Sr4Te3 (space group R-3m), neutral Te interstitial, 28-atom cell, Sr-rich by HSE (remark: doubtful: it includes the strain energy of another functional's geometry) => E$_f$ -0.20 eV
monoclinic W$_2$S$_2$SeTe (space group #8) by PET-OMat-S+D3(BJ) (machine-learned potential) => E$_{form}$ -0.61 eV atom⁻¹
cubic Fr$_2$LuAgBr$_6$ (space group #225), $\mathrm{H_{i}}^{0}$, 30 atoms per supercell by DD-RSH-CAM => theoretical max. energy gap near E$_F$ 5.074 eV, theoretical energy separation between the highest filled and lowest empty states 5.074 eV, cell spin magnetic moment 1 Bohr magnetons, largest local magnetic moment (spin contribution) 0.828 Bohr magnetons
monoclinic AgAuO$_3$ (space group #9) by LDA (remark: doubtful: it includes the strain energy of another functional's geometry) => formation energy referenced to the Fdd2 phases of Ag$_2$O$_3$ and Au$_2$O$_3$ -14.85 meV atom⁻¹
tetragonal CoNi$_3$CuAl$_5$ (space group #99), $\mathrm{Au_{Ni}}$ (site 1 of 3), site fraction 1/12 by r²SCAN => density of electronic states g(E) within roughly 0.4 eV on either side of the Fermi level 0.344 states/eV per atom, spin polarization around the Fermi energy 1.59 %, cell spin magnetic moment 2.454 Bohr magnetons, largest local magnetic moment (spin contribution) 0.806 Bohr magnetons
Y5InTe4 (space group I4/m), (100) surface, 9.6 Å film by r²SCAN => density of electronic states g(E) within roughly 0.2 eV on either side of the Fermi level 0.492 states/eV per atom
PtIn2 (space group Fm-3m) by WC => density of electronic states g(E) within roughly 0.4 eV on either side of the Fermi level 0.381 states/eV per atom
monoclinic AuAsO$_3$(100) (space group #12), 4.8 Å slab by LDA => conduction band minimum below the vacuum level 5.36 eV
Zr3Ni4Ge2Si2 (space group C2/m), neutral H interstitial, 33-atom cell, from the pure elements by HSE (remark: doubtful: it includes the strain energy of another functional's geometry) => E$_f$ 0.64 eV
rhombohedral SrHgO$_2$(11$\bar{2}$0) (space group #166), 11.5 Å slab by rSCAN => theoretical electronic band gap 2.41 eV
monoclinic Y$_2$Rh$_2$In (space group #12) by GGA-PBEsol (remark: doubtful: it relaxed to a cell whose proportions differ from the given one's by over 8%) => density of electronic states g(E) within roughly 0.4 eV on either side of the Fermi level 0.644 states/eV per atom
MgZn2O3 (space group Cc), N substituting for O (site 1 of 3), 1 in 18 by HSE (remark: doubtful) => theoretical max. energy gap near E$_F$ 1.979 eV [lab value: MgZn2O3 (alloy, P63mc): band gap 3.99 eV (film, optical transmission)]
orthorhombic Pb$_4$SnS$_3$Se$_2$(100) (space group #44), 8.4 Å slab by GGA-PBEsol => theoretical E$_g$^dir 0.952 eV
CsTiTe2 (space group C2/c), (001) surface, 5.9 Å film by r²SCAN => valence band maximum below the vacuum level 4.53 eV
monoclinic RhPt$_2$Pd$_8$ (space group #12) by PET-OMat-S (machine-learned potential) => Voigt–Reuss–Hill shear modulus 52.21 GPa, Young's modulus (Voigt–Reuss–Hill average) 142.8 GPa, Poisson's ratio (Voigt–Reuss–Hill average) 0.367, isotropic aggregate V$_P$ 4.317 km/s, transverse acoustic velocity v$_T$ in polycrystalline form 1.978 km/s, elastic Debye temperature θ$_D$ 267.9 K
triclinic CsAg$_3$F$_6$ (space group #1), $\mathrm{Hg_{Ag}}$ (site 1 of 3), site fraction 1/9 by HSE12s => theoretical energy separation between the highest filled and lowest empty states 2.782 eV, cell spin magnetic moment 1 Bohr magnetons, largest local magnetic moment (spin contribution) 0.660 Bohr magnetons